Calculated properties

## tetragonal ScAl2N3 (scandium aluminum nitride) (space group I-4m2, no. 119), +1% uniaxial strain parallel to [001]
DFT-LDA results
theoretical minimum direct energy gap: 2.317 eV

## trigonal Ti2Ru intermetallic (space group P-3m1, no. 164)
r²SCAN results
mean atomic volume: 15.2 Å^3/atom

## monoclinic Ga3P2Sb (space group Cm, no. 8), cell parameters taken from Ga3As2Sb
GGA-PBEsol results
remark: without LO-TO splitting
highest phonon wavenumber at q = 0 (without LO–TO splitting): 328 1/cm
lab value: Ga3P2Sb (alloy, F-43m): highest zone-centre phonon 335 cm⁻¹ (film, Raman scattering)

## monoclinic Ba2Sr4Se3Te3 (space group C2/m, no. 12)
optB88-vdW results
remark: doubtful: it includes the strain energy of another functional's geometry
excess enthalpy over a mechanical mixture of R-3m Ba2SeTe and R-3m Sr2SeTe: 13.94 meV per atom

## rhombohedral Sc2Ti3Ir intermetallic (space group R-3m, no. 166)
GGA-PBEsol results
elastic modulus C13: 95.20 GPa
elastic modulus C33: 172.6 GPa
elastic modulus C44: 39.72 GPa
maximum local spin moment: 0.360 μ_B
ν_VRH: 0.369
longitudinal wave velocity of the polycrystalline aggregate: 4.965 km/s

## Hf2PtSe2S2Te2 (space group Cm)
DFT-LDA results
theoretical VBM–CBM gap: 0.00 eV

## tetragonal Mg3Pd2In intermetallic (space group P4/mmm, no. 123)
r²SCAN results
unit cell dimension a: 3.185 Å
cell parameter along the c axis: 10.58 Å
D_calc: 6.195 g/cc
average nearest-neighbor distance ⟨d_NN⟩: 2.790 Å

## orthorhombic Li3Cl2At (space group Imm2, no. 44), biaxially strained by -2.4% in the (001) plane
r²SCAN results
static dielectric constant: 5.3

## tetragonal Hf2MoPd intermetallic (space group P4/mmm, no. 123)
r²SCAN results
E_f: -0.46 eV per atom

## L21 Co2FeSi, -3.6% uniaxial deformation along [001], cell otherwise fixed
HSE results
density of states N(E) averaged over approximately E_F ± 0.2 eV: 0.112 states/eV per atom
spin polarization ratio near the Fermi energy: 100 %
maximum local spin moment: 3.293 μ_B
strain energy: 17.26 meV per atom
stress along the uniaxial loading direction (positive for tension): -14.09 GPa
lab value: unstrained Co2FeSi (L2_1 full Heusler, Fm-3m): ordered moment 2.6 μB (for Fe, 300 K, XMCD at L2)

## WTi2O6 (space group C2)
BLYP results
density of states N(E) averaged over approximately E_F ± 0.4 eV: 0.525 states/eV per atom
spin polarization ratio near the Fermi energy: 7.81 %
maximum local spin moment: 0.519 μ_B

## monoclinic Li4TiSnN4 (lithium titanium tin nitride) (space group C2/m, no. 12)
r²SCAN+D3(BJ)-ATM results
remark: doubtful
electron effective mass: 1.17 m₀